Simulation summary

We ran HSE06 on Ta2TiC3 in Pmmm and found that its electronic DOS in a window of about ±0.4 eV centered on the Fermi energy is 0.244 states/eV per atom.
When the (100) face of tetragonal CePtSi in #109 (8.1 Å thin film) is calculated with r2SCAN, the nearest-neighbor distance averaged over all atoms is 2.588 Å, the separation of the film's two opposite outermost atomic planes is 6.301 Å and the shortest interatomic contact is 2.368 Å.
When a neutral molybdenum vacancy (Vac_Mo) (site 2 of 3) in trigonal V3Mo5N8 in #164 (32-atom supercell) is calculated with r2SCAN+SOC, the electronic DOS in a window of about ±0.4 eV centered on the Fermi energy is 0.455 states/eV per atom.
When neutral gallium on the aluminum site (Ga_Al) (site 1 of 3) in tetragonal YGaAl6N8 in #111 (vs. pure elements, 32 atoms/cell) is calculated with HSE06 (remark: doubtful: it includes the strain energy of another functional's geometry), the E_form is 1.81 eV.
When the (100) surface of ZrRu2Si2 in I4/mmm (8.1 Å film) is calculated with HSE06 (remark: doubtful: it includes the strain energy of another functional's geometry), the surface energy γ is 2.70 J/m^2.
When Ag substituting for Sn in SnTi3O7 in P21/m (1 in 4) is calculated with r2SCAN (remark: doubtful), the net magnetic moment of the simulation cell (spin only) is 1 μ_B.
When Hf4Mo3 in C2/m is calculated with r2SCAN, the calculated bandgap energy is 0.00 eV.
When orthorhombic Nb3SeS in #63 is calculated with MS2, the electronic DOS in a window of about ±0.4 eV centered on the Fermi energy is 0.520 states/eV per atom.
When substitutional iridium on the platinum site (Ir_Pt) in tetragonal CrPt4PdP in #123 (substituted fraction x = 1/16) is calculated with PBEsol, the lattice constant a is 3.890 Å, the c lattice constant is 6.770 Å, the doped-site bond distance d_avg, averaged over the 2 nearest neighbours is 2.383 Å and the atomic volume change ΔΩ/Ω0 is -0.399 %.
When tetragonal PdNiGe in #129 is calculated with optB88-vdW, the electronic DOS in a window of about ±0.4 eV centered on the Fermi energy is 0.233 states/eV per atom.
We ran optB86b-vdW on hexagonal Ti2Sn in #194 and found that its electronic DOS in a window of about ±0.4 eV centered on the Fermi energy is 0.944 states/eV per atom.
When a neutral oxygen vacancy (V_O) (site 1 of 3) in rhombohedral K3B6O10Cl in #160 (60-atom supercell) is calculated with r2SCAN+D4, the calculated largest energy gap near the Fermi level is 4.461 eV and the calculated highest occupied to lowest unoccupied eigenvalue gap is 4.461 eV.
We ran PBEsol on gamma-ZrH in #131 and found that its E_form is -0.50 eV atom⁻¹.
We ran PBEsol+DMFT on cubic Co21B6Ge2 in #225 and found that its largest paramagnetic-state d-shell local moment at long times is 0.480 μ_B and its highest instantaneous on-site magnetic moment of the d electrons is 1.561 μ_B.
When substitutional boron on the tellurium site (B_Te) (site 2 of 2) in hexagonal ScTe in #194 (substituted fraction x = 1/16) is calculated with r2SCAN+SOC (remark: doubtful: it includes the strain energy of another functional's geometry), the substitution energy is 2.10 eV.
When a neutral In-on-Au antisite (site 2 of 2) in Au4InSb in P2/c (24-atom cell, from the pure elements) is calculated with HSE06 (remark: doubtful: it includes the strain energy of another functional's geometry), the E_form is 0.05 eV.
We ran rev-vdW-DF2 on a 2D sheet of monoclinic WMoO6 in #6 (1 ML) and found that its cleavage energy is 0.30 J/m^2.
We ran r2SCAN+rVV10 on a neutral Zr vacancy (next to 2 Ge and 2 P) in Zr4GeP2 in P21/m (28-atom cell) and found that its electronic DOS in a window of about ±0.4 eV centered on the Fermi energy is 0.506 states/eV per atom.
When MgGeO3 (Pbca) is measured, the optical gap is 5.68 eV (polycrystal, 295 K, diffuse reflectance). When MgGeO3 ilmenite is calculated with HSE06, the calculated largest energy gap near the Fermi level is 5.921 eV and the calculated highest occupied to lowest unoccupied eigenvalue gap is 5.921 eV.
We ran r2SCAN+SOC on YScZnIn in P42/mmc and found that its electronic DOS in a window of about ±0.4 eV centered on the Fermi energy is 0.650 states/eV per atom.
When a neutral magnesium self-interstitial (Mg_i) in cubic MgPtSn in #216 (24-atom supercell) is calculated with r2SCAN, the electronic DOS in a window of about ±0.4 eV centered on the Fermi energy is 0.384 states/eV per atom.
When substitutional tantalum on the yttrium site (Ta_Y) (20-fold site) in monoclinic YCuAl2 in #12 (substituted fraction x = 1/9) is calculated with r2SCAN, the electronic DOS in a window of about ±0.4 eV centered on the Fermi energy is 0.465 states/eV per atom.
We ran WC on the (010) surface of RhCo4Pt3 in C2/m (6.6 Å film) (remark: doubtful: it includes the strain energy of another functional's geometry) and found that its surface energy γ is 2.68 J/m^2.
When rhombohedral SrCaNI in #166 is calculated with PBEsol, the E_form is -1.28 eV atom⁻¹.
When a thin film exposing the (110) face of Ca3Ga4Si2 (film thickness ~8 Å, plane indexed on the ordered lattice) is calculated with HSE06 (remark: doubtful: this k-mesh is coarse for a metal), the E_vac − EF is 4.06 eV.
When rhombohedral Cd3ZnSTe3 in #160 is calculated with HSE06, the calculated bandgap energy is 1.14 eV.
When rhombohedral Ba8Pt3S in #166 is calculated with PBEsol, the bulk modulus K is 16 GPa.
We ran rVV10 on a 2D sheet of monoclinic SiSSe in #14 (1 ML) and found that its ionization potential (IP) is 6.23 eV.
When a neutral oxygen vacancy (V_O) (site 3 of 3) in monoclinic La2YLuO6 in #14 (vs. pure elements, 40 atoms/cell) is calculated with SevenNet-l3i5 (machine-learned potential), the E_form is 7.20 eV.
When a neutral tin vacancy (V_Sn) (next to 2 S and 4 Se) in monoclinic Sn2Ge3S2Se3 in #8 (50-atom supercell) is calculated with r2SCAN, the calculated largest energy gap near the Fermi level is 0.246 eV and the calculated highest occupied to lowest unoccupied eigenvalue gap is 0.000 eV.
We ran LDA on a neutral Pt vacancy (next to 3 S and 3 Se) in SnPt3S4Se4 in Cm (36-atom cell, from the pure elements) (remark: doubtful: it includes the strain energy of another functional's geometry) and found that its E_form is 3.30 eV.
When a thin film exposing the (010) face of TaMoSi (t_film ≈ 12 Å, surface ∥ parent {100}_tet, V replacing the outermost Ta) is calculated with r2SCAN, the calculated bandgap energy is 0.00 eV.